Computed values

compound	space group	case	theory	remark	calculated band gap [eV]	experimental value
CdHgSeTe	Pmc21	(110) surface, 7.7 Å film	PBEsol	-	0.99	-
TiVMo2N4	P-6m2, no. 187	(11-20) surface, slab thickness = 4.2 Å	r2SCAN	-	0.00	-
SnWMoS6	Cm	-	rVV10	-	0.23	-
Pt3Cu4	I4/mmm	(100) surface, 4.1 Å film	PBEsol	-	0.00	-
Ge4Sn2SeTe5	Cm	-	HSE06	doubtful: the cells may differ in a second way, such as a distortion that only some of them made, so their differences needn't come from the stated change	0.51	-
CuGeO3	P21/c, no. 14	(010) surface, slab thickness = 6.8 Å	PBEsol+DMFT	-	3.42	bulk CuGeO3 (Pmma): optical gap 3.5 eV (roughly, at an unstated temperature, from the absorption edge)
FeIr5	Cm	(010) surface, 8.1 Å film	PBEsol	-	0.00	-
LiInS2	Pna21, no. 33	(100) surface, slab thickness = 13.8 Å	HISS	-	3.26	bulk LiInS2 (Pna21): band gap 3.6 eV
W2Mo8Cr	C2/m, no. 12	(100) surface, slab thickness = 22.9 Å	LDA	-	0.00	-
PtTa2Se6	C2/m, no. 12	-	optPBE-vdW	-	0.00	-
AgAl7	R-3m, no. 166	(11-20) surface, slab thickness = 4.3 Å	HSE06	-	0.00	-
Mo3CoNi2Si3	Imm2, no. 44	(100) surface, slab thickness = 5.5 Å	PBEsol	-	0.00	-
Ir3Ga2Al	P4/mmm, no. 123	(101) surface, slab thickness = 8.6 Å	HSEsol	-	0.00	-
K2CuCoH6	P-3m1, no. 164	-	PBEsol	-	1.22	-
Sr2MgAu	-	slab model of the (110) surface, ca. 8 Å thick, in the ordered crystal's own setting	HSE06	-	0.00	-
CoBiS2	C2/m, no. 12	-	r2SCAN	-	0.00	-